{"formula": "rhombohedral boron carbide", "xc": "HSE06", "unit cell dimension c [Å]": 12.031, "measured": "a = 5.597, c = 12.072 Å (powder XRD)"}
{"formula": "boron sulfide-I", "xc": "r2SCAN", "unit cell dimension c [Å]": 19.062}
{"formula": "otavite (cadmium carbonate)", "sg": "R-3c", "xc": "r2SCAN", "unit cell dimension c [Å]": 16.310, "measured": "a = 4.923, c = 16.287 Å (calcite type)"}
{"formula": "tetragonal Sm2Ti2O5S2", "sg": "I4/mmm", "xc": "PBE", "unit cell dimension c [Å]": 23.231, "measured": "a = 3.819, c = 22.964 Å (diffraction)"}
{"formula": "2H-gallium(II) sulfide", "xc": "r2SCAN", "unit cell dimension c [Å]": 16.071, "measured": "c = 15.5 Å (hexagonal)"}
{"formula": "C14 HfAl2", "sg": "P63/mmc", "xc": "HSE06", "unit cell dimension c [Å]": 8.615, "measured": "a = 5.25, c = 8.68 Å"}
{"formula": "tetragonal RhGa3", "sg": "P4_2/mnm", "xc": "r2SCAN", "unit cell dimension c [Å]": 6.593, "measured": "a = 6.481, c = 6.527 Å (powder XRD)"}
{"formula": "chalcopyrite AgGaS2", "sg": "I-42d", "xc": "r2SCAN", "unit cell dimension c [Å]": 10.392, "measured": "a = 5.763, c = 10.313 Å (single crystal, 298 K, X-ray diffraction)"}
{"formula": "hexagonal niobium disilicide", "xc": "PBEsol", "unit cell dimension c [Å]": 6.576, "measured": "a = 4.805, c = 6.603 Å (single crystal, single-crystal X-ray diffraction)"}
{"formula": "Mn5Si3-type Y5Si3", "xc": "r2SCAN", "unit cell dimension c [Å]": 6.400, "measured": "a = 8.429, c = 6.352 Å (Mn5Si3 type)"}
{"formula": "hexagonal Laves phase zirconium dialuminide", "xc": "PBEsol", "unit cell dimension c [Å]": 8.699, "measured": "a = 5.282, c = 8.748 Å (Zn2Mg type)"}
{"formula": "tetragonal ErAu2", "sg": "I4/mmm", "xc": "r2SCAN", "unit cell dimension c [Å]": 8.932, "measured": "a = 3.662, c = 8.92 Å (MoSi2 type)"}
{"formula": "3R-zirconium dichloride", "sg": "R3m", "xc": "PBEsol", "unit cell dimension c [Å]": 20.642, "measured": "a = 3.382, c = 19.378 Å (3-layer polytype, single crystal, single-crystal X-ray diffraction)"}
{"formula": "hexagonal lanthanum oxide", "sg": "P-3m1", "xc": "r2SCAN", "unit cell dimension c [Å]": 6.119, "measured": "a = 3.95, c = 6.15 Å (La2O3 type)"}